Y2SnAs (Cmcm) by r²SCAN+rVV10 => mean atomic volume 26 Å³ per atom
Cs3NaNp3S8 (R-3m), 237Np Mössbauer spectrum by r²SCAN+rVV10 => Np Mössbauer isomer shift with respect to NpAl2 -3 mm/s
Fe2B (iron hemiboride) (Fddd, #70) by r²SCAN => mean atomic volume 9 Å³ per atom [experiment: Fe2B (I4/mcm): volume 9.24 Å³/atom (diffraction)]
ZrPdIn2 (Cmcm, #63) by r²SCAN => nearest-neighbour Pd–In distance 2.69 Å, nearest-neighbour Zr–Pd distance 2.88 Å
La21Mn8Si7C12 (Fm-3m, #225) by r²SCAN => nearest-neighbour Mn–C distance 1.90 Å, nearest-neighbour La–C distance 2.62 Å, nearest-neighbour La–Si distance 3.24 Å
Li3PaNp2Te6 (C2/m, #12) by r²SCAN+rVV10 => saturation magnetisation μ_0M_s 0.33 T, P(EF) 98 %
Y2RuGaC (P4/mmm) by r²SCAN => average Bader volume per Y atom 15.4 Å³, average Bader volume per Ru atom 23.2 Å³, average Bader volume per Ga atom 28.2 Å³, average Bader volume per C atom 12.6 Å³
ordered Y3CSe1.5S0.5 (C2/m, #12) by r²SCAN => wavelength of the reflectance dip 400 nm, reflectivity at the dip wavelength 22 %
ordered ZnTe0.5Se0.5 (P-4m2, #115) by r²SCAN+rVV10 => ratio of bulk to shear moduli (K/G) 2.18, longitudinal acoustic velocity 4.14 km s⁻¹, sound velocity vT (shear mode) 2.21 km s⁻¹, average elastic wave velocity vm 2.47 km s⁻¹, TD 250 K, minimum lattice thermal conductivity 0.55 W m⁻¹ K⁻¹
LaTiSi2O7 (C2, #5) by r²SCAN+U shifted to the HSE06 gap => direct absorption onset at α = 1 μm⁻¹ 3.32 eV, computed E_onset − Eg 0.08 eV, direct absorption onset at α = 10 μm⁻¹ 6.02 eV, 589 nm absorption coefficient due to k-conserving transitions 0.00 per μm, photovoltaic efficiency limit of a 0.5 μm film from direct optical transitions 1.0 %
Mg2NiIn2 (I4_1/amd, #141) by r²SCAN => resistivity–mean free path product along the worst axis 10.2 ×10⁻¹⁶ Ω m²
RbAgCdSe2 (Cmme, #67) by r²SCAN+rVV10 => energy separation between the two highest valence bands 0.34 eV
Li2Ca5F12 (C2/m) by r²SCAN + SOC => SOC-induced valence-band spin splitting 0.00 meV, coefficient α of the SOC-induced valence-band spin splitting 0.00 eV Å, energy separation of the spin-split conduction bands 0.00 meV, conduction-band spin-splitting coefficient α 0.00 eV Å
Y2Mg2Cu15 (R-3m, #166) by r²SCAN => interband imaginary permittivity ε″ at 0.5 eV 124, interband imaginary permittivity ε″ at 0.75 eV 62, interband imaginary permittivity ε″ at 1 eV 29, interband imaginary permittivity ε″ at 1.25 eV 19, interband imaginary permittivity ε″ at 1.5 eV 12, interband imaginary permittivity ε″ at 2 eV 10
Sc6Zn5Sn (Cmmm, #65) by r²SCAN => elastic stiffness constant C11 161 GPa, elastic stiffness constant C12 18.1 GPa, elastic stiffness constant C13 69.3 GPa, elastic stiffness constant C22 155 GPa, elastic stiffness constant C23 63.0 GPa, elastic stiffness constant C33 112 GPa
Na2CrCl6 (P2_1/c, #14) by r²SCAN+U => m* of holes at 16° from the normal to (001) 3.6 m_e, b-axis hole effective mass 7.1 m_e, effective mass of holes at 16° to the a-axis 20 m_e